We ran DFT (r2SCAN) on CuGaSTe (space group Cc) and found that its calculated smallest direct gap is 0.924 eV. Measurements on Pt2Li (Fd-3m) find a volume of 18.29 Å³/atom (diffraction). We ran PET-OMAD-S (machine-learned potential) on Pt2Li (space group Fd-3m) and found that its volume is 16 Å³ per atom.